Simulation summary

GGA-PBE run on Co2SiO4 (Fd-3m), at 8 GPa finished: magnetization M = 0.86 μ_B/atom
r²SCAN run on monoclinic Ti3N2O3 (Cm), (010) biaxial strain, ε = +0.5% finished: largest N–ligand distance in the first coordination shell = 2.136 Å, out-of-plane strain normal to (010) = -0.403 %
PET-OMat-S (machine-learned potential) run on Zr3TiO8 (C222) finished: mean atomic volume = 13.9 Å³ per atom
r²SCAN run on rock-salt BaSe (Fm-3m), under an applied pressure of 1 GPa finished: a-axis length = 6.618 Å, density = 4.957 g/cm³, average nearest-neighbor distance ⟨dNN⟩ = 3.309 Å, minimum first-shell distance around Ba = 3.309 Å, largest Ba–ligand distance in the first coordination shell = 3.309 Å, dilatation ΔV/V = -2.430 %; vs experiment: BaSe (Fm-3m) at ambient pressure: a = 6.6 Å; BaSe (cubic, Fm-3m) at ambient pressure: density = 5.02 g/cm³ (298 K)
GGA-PBE run on PbSi5N8 (Pm) (remark: doubtful: it includes the strain energy of another functional's geometry) finished: E_f = -0.57 eV per atom
GGA-PBE run on hexagonal TiHI (P63/mmc) finished: computed bandgap energy = 0.00 eV
DFT-LDA run on rhombohedral As2STe2 (R3m) finished: computed Eg (direct) = 0.229 eV
GGA-PBEsol run on orthorhombic tridymite (SiO2) (C2221) finished: mean atomic volume = 15.4 Å³ per atom; vs experiment: volume = 15.08 Å³/atom (diffraction)